C9H7NO4 (P21): calculated and measured properties

Volume. Experiment gives 9.94 Å³/atom (130 K, diffraction). Calculations give 9.32 Å³/atom with r²SCAN+rVV10.